First-principles data

Task: estimate the DFT-r2SCAN result for HfMgF6 in Fm-3m.
Answer: heat of formation -4.00 eV/atom

Q: What does DFT-r2SCAN give for delta-ZrH2?
A: The heat of formation is -0.62 eV/atom.
Experimentally, ZrH2 (I4/mmm) has a formation enthalpy of -166 kJ/mol (at 298 K, by solution calorimetry).

Task: estimate the DFT-r2SCAN result for LiB2 in P6/mmm.
Answer: heat of formation -0.02 eV/atom

Task: estimate the DFT-HSE06 result for TaCu3SeS3 in R3m.
Answer: heat of formation -0.74 eV/atom

Task: estimate the DFT-r2SCAN result for BaTl4SBr4 in I4/mmm.
Answer: heat of formation -1.25 eV/atom

Q: What does r2SCAN+U+rVV10 give for VNaF3 in R-3c?
A: The heat of formation is -2.98 eV/atom.

Q: What does DFT-r2SCAN give for YNi4As2 in P42/mnm?
A: The heat of formation is -0.65 eV/atom.

Q: What does r2SCAN+rVV10 give for LaH2I in P-3m1?
A: The heat of formation is -1.12 eV/atom.

Task: estimate the DFT-r2SCAN result for FeAuC3N3 in P-1.
Answer: heat of formation 0.45 eV/atom

Q: What does DFT-r2SCAN give for SnAgLiF6 in Pc?
A: The heat of formation is -2.51 eV/atom.

Q: What does r2SCAN+rVV10 give for CsAs4O6F in C2/m?
A: The heat of formation is -1.56 eV/atom.

Q: What does DFT-r2SCAN give for Ca7As3 in P63mc?
A: The heat of formation is -1.02 eV/atom.